Simulation summary

HSE06@PBE predicts that the (11-20) surface of InAlO3 [R3c] (10.3 Å film) has an electron affinity of 4.47 eV.
PBE+D3(BJ) gives BiSbSe2Te [R-3m, #166] a mean electron effective mass of 0.12 electron masses.
DFT (LDA) gives a neutral Al vacancy (site 2 of 3) in GaAlAs2 [P1] (24-atom cell) (remark: doubtful) a net spin moment of the cell of 0.000 μB and a largest spin moment on one atom of 0.000 μB.
DFT (LDA) gives VWO4(010) [Cmmm, #65] (10.1 Å thick) a work function of 5.65 eV.
DFT-PBEsol gives Al6Sr4O13 [I-43m, #217] a formation energy of -3.05 eV per atom.
DFT-PBEsol gives Mo2CSi [Pmn2_1, #31] a density of states within about 0.2 eV of the Fermi level of 0.586 states/eV per atom.
DFT-r2SCAN gives LaRu2P2 [I4/mmm] (remark: doubtful: it includes the strain energy of another functional's geometry) a formation energy of -1.15 eV per atom.
DFT-PBEsol gives LaCoO3 [R-3c] a formation energy of -2.32 eV per atom. As measured, LaCoO3 (R-3c) has a formation enthalpy of -1232 kJ/mol, or -2.554 eV/atom (powder, 298.15 K, acid solution calorimetry).